{"compound": "monoclinic LuO₄Ta", "space_group": "P2/c, No. 13", "system": "lanthanum-for-lutetium substitution (La_Lu), 1/4 substitution", "method": "PBE", "remark": "doubtful", "substitution energy [eV]": 0.58}
{"compound": "BaSi", "space_group": "Cmcm", "system": "(001) surface, 8.2 Å film", "method": "PBEsol", "surface energy [J/m2]": 0.66}
{"compound": "orthorhombic Cu₂O₃Sr", "space_group": "Pmmn, No. 59", "system": "lanthanum-for-strontium substitution (La_Sr), 1/8 substitution", "method": "PBE", "density of states within about 0.4 eV of the Fermi level [states/eV per atom]": 0.321}
{"compound": "Rb2KAlF6", "space_group": "Fm-3m", "method": "PBEsol", "lattice constant a [Å]": 8.655, "experiment": "a = 8.689 Å (elpasolite (ordered double perovskite), single crystal, 293 K, single-crystal X-ray diffraction)"}
{"compound": "orthorhombic AsGaInSb", "space_group": "Pmm2, No. 25", "system": "cadmium-for-indium substitution (Cd_In), 25% Cd doping, -1.5% biaxial strain in the (001) plane ({001} in the parent tetragonal cell)", "method": "PBEsol", "computed gap between filled and empty levels [eV]": 0.000}
{"compound": "tetragonal MgO₄Zn₃", "space_group": "I-42m, No. 121", "system": "neutral magnesium antisite on the zinc site (Mg_Zn) (site 1 of 2), (001)-oriented, in-plane biaxial strain of +2.4%, supercell size 32 atoms", "method": "PBEsol", "computed widest gap near the Fermi level [eV]": 1.312, "computed gap between filled and empty levels [eV]": 1.312, "experiment": "MgO4Zn3 (alloy, P63mc): band gap = 3.83 eV (film, optical absorption)"}
{"compound": "GeBi2Te4", "space_group": "R-3m", "system": "sheet, 2 layers", "method": "rev-vdW-DF2", "cleavage energy [J/m2]": 0.30}
{"compound": "monoclinic La₃Nb₂O₁₆Ta₂Y", "space_group": "C2, No. 5", "method": "PBEsol", "volume [Å³/atom]": 13.1}
{"compound": "monoclinic S₃Ti", "space_group": "P2₁/m, No. 11", "system": "ultrathin sheet, 3 layers thick", "method": "r2SCAN+D3(BJ)", "cleavage energy [J/m2]": 0.42}
{"compound": "Au2AlSn", "space_group": "P-6m2", "system": "(11-20) surface, 8.2 Å film", "method": "LDA", "computed band gap [eV]": 0.00}
{"compound": "ZrTiS3Se", "space_group": "P3m1", "system": "As substituting for S (site 3 of 3), 1 in 12", "method": "PBE+D3(BJ)", "remark": "doubtful", "net spin moment of the cell [μB]": 0.290, "largest spin moment on one atom [μB]": 0.031}
{"compound": "Ir", "space_group": "Cmcm", "method": "PBEsol", "density of states within about 0.4 eV of the Fermi level [states/eV per atom]": 1.182, "Drude plasma energy (mean over directions) [eV]": 9.344, "resistivity times mean free path, ρλ (mean over directions) [10⁻¹⁶ Ω m²]": 3.856, "experiment": "Ir (Fm-3m): product of resistivity and mean free path = 3.8 10⁻¹⁶ Ω m² (film, 295 K, by Fuchs' model, Fuchs-Sondheimer fit of resistivity against thickness)"}
{"compound": "rhombohedral CGeSeZn", "space_group": "R3m, No. 160", "system": "(11-20) slab, 7.1 Å thick layer", "method": "PBE", "electron affinity [eV]": 4.27}
{"compound": "tetragonal Al₂PSb", "space_group": "P-4m2, No. 115", "method": "PBEsol", "computed widest gap near the Fermi level [eV]": 0.521, "computed gap between filled and empty levels [eV]": 0.521}
{"compound": "InGaAlAs3", "space_group": "P3m1", "system": "(11-20) surface, 6.2 Å film", "method": "PET-OMat-S (machine-learned potential)", "surface energy [J/m2]": 0.56}
{"compound": "rock-salt MgO", "system": "fluorine-for-oxygen substitution (F_O), F doping level: 25%", "method": "r2SCAN", "lattice constant a [Å]": 4.364, "mean distance from the doped site to its 6 nearest neighbours [Å]": 2.182, "change in volume per atom [%]": 12.57}
{"compound": "orthorhombic BPd₃", "space_group": "Pnma, No. 62", "system": "(001) slab, 9.7 Å thick layer", "method": "PBEsol", "density of states within about 0.2 eV of the Fermi level [states/eV per atom]": 0.398}
{"compound": "AlGaN2", "space_group": "R-3m", "system": "(10-10) surface, 4.3 Å film", "method": "PBEsol", "ionization potential [eV]": 3.98}
{"compound": "trigonal C₂NbSi", "space_group": "P3m1, No. 156", "system": "tungsten-for-niobium substitution (W_Nb) (site 1 of 2), 1/8 substitution", "method": "r2SCAN", "substitution energy [eV]": 0.84}
{"compound": "Sn2GeSe6", "space_group": "P-31m", "system": "sheet, 2 layers", "method": "PET-OMAD-S+D3(BJ) (machine-learned potential)", "cleavage energy [J/m2]": 0.63}
{"compound": "rock-salt NTi", "system": "neutral oxygen interstitial defect (Oᵢ), supercell size: 32 atoms", "method": "PBEsol", "density of states within about 0.4 eV of the Fermi level [states/eV per atom]": 0.414}
{"compound": "monoclinic S₄SnTa", "space_group": "P2/m, No. 10", "method": "optB88-vdW", "density of states within about 0.4 eV of the Fermi level [states/eV per atom]": 0.317}
{"compound": "trigonal CHfN₂Zr₂", "space_group": "P-3m1, No. 164", "system": "(10-10) slab, 11.2 Å thick layer", "method": "PBEsol", "surface energy [J/m2]": 2.95}
{"compound": "monoclinic Hf₃SSe₅", "space_group": "Cm, No. 8", "system": "neutral selenium vacancy defect (Vac_Se) (site 2 of 5), 27-site supercell, all Δμ = 0 relative to the elemental phases", "method": "PET-OMAD-S+D3(BJ) (machine-learned potential)", "formation energy [eV]": 3.31}
{"compound": "tetragonal Cl₅Cs₃K₂", "space_group": "P4/mmm, No. 123", "method": "PBE", "formation energy [eV/atom]": -1.94}
{"compound": "rhombohedral CNNbTa", "space_group": "R3m, No. 160", "system": "(11-20) slab, 9.4 Å thick layer", "method": "PBEsol", "mean distance to the nearest neighbour [Å]": 2.100, "distance between the film's outermost nuclei [Å]": 7.790, "shortest distance between two atoms [Å]": 2.030}
{"compound": "tetragonal CaMnSi", "space_group": "P4/nmm, No. 129", "system": "(100) slab, 3.9 Å thick layer", "method": "PBEsol", "density of states within about 0.2 eV of the Fermi level [states/eV per atom]": 0.903, "largest spin moment on one atom [μB]": 2.843}
{"compound": "orthorhombic BrOTi", "space_group": "Pmmn, No. 59", "method": "rev-vdW-DF2", "density of states within about 0.2 eV of the Fermi level [states/eV per atom]": 0.550}
{"compound": "SrSnO2", "space_group": "P21/m", "system": "(010) surface, 6.6 Å film", "method": "HSE06@PBE", "ionization potential [eV]": 4.61}
{"compound": "triclinic MoS₂Se₂W", "space_group": "P1, No. 1", "system": "neutral sulfur antisite on the selenium site (S_Se) (site 4 of 4), supercell size: 24 atoms", "method": "LDA", "computed widest gap near the Fermi level [eV]": 0.775, "computed gap between filled and empty levels [eV]": 0.775, "experiment": "MoS2Se2W (alloy, P63/mmc): optical gap = 1.74 eV (nanostructure, UV-Vis absorbance)"}
{"compound": "trigonal Mg₂O₃Zn", "space_group": "P-3m1, No. 164", "system": "lithium-for-magnesium substitution (Li_Mg), +1.2% biaxial strain in the (0001) plane (cubic {111}), 1 in 8 substituted", "method": "PET-OMAD-S (machine-learned potential)", "substitution energy [eV]": 2.07}
{"compound": "1T-PtSe₂", "system": "ultrathin sheet, 2 layers thick", "method": "PBEsol", "computed smallest direct gap [eV]": 0.767}